Formula  Space group  System  experimental value  Functional  Volume [Å³ per atom]
NiCu₄  I4/m  -  -  DFT-PBEsol  11.1
ZnTe  P6₄22  +1.5% uniaxial strain along [0001]  unstrained ZnTe (F-43m): volume 28.22 Å³/atom (diffraction)  PET-MAD-S 1.6 (machine-learned potential)  26.1
MgZn₅O₆  P31m  -  -  DFT (LDA)  11.4
Ra2YMoO6  Fm-3m  -0.75% biaxial strain in the (001) plane  -  GAM  15.6